Computed values

PBE0 predicts that Na2C2O4 [Immm] has a calculated minimum vertical gap between the valence and conduction bands of 5.58 eV, a density of 2.26 g/cm³ and an energy relative to competing phases of 30 meV/atom.
r2SCAN gives Pt₄Ni₃Co [P4/mmm] a magnetic moment per atom of 0.81 μ_B/atom.
r2SCAN gives AlGaAu₂Ca [P4/nmm] a shear elastic modulus of 27 GPa and a Young's modulus of 73 GPa.
r2SCAN predicts that CuCsF₆ [R-3m] has a density of 3.76 g/cm³ and a cohesion energy of 2.88 eV/atom.
r2SCAN predicts that Cu₂Zr₇Te₂ [Imm2] has a mean atomic volume of 21.6 Å3/atom.
HSE06 gives CaLiSb [F-43m] a calculated minimum vertical gap between the valence and conduction bands of 1.98 eV.
r2SCAN gives BiAgBa [P6₃/mmc] a mean atomic volume of 33.5 Å3/atom. When it is measured, the volume is 32.39 Å³/atom (diffraction).
HSE06 predicts that Sn₂MgCaSr₂ [Pmc2₁] has a calculated minimum vertical gap between the valence and conduction bands of 0.43 eV, a density of 4.07 g/cm³ and an energy relative to competing phases of 8 meV/atom.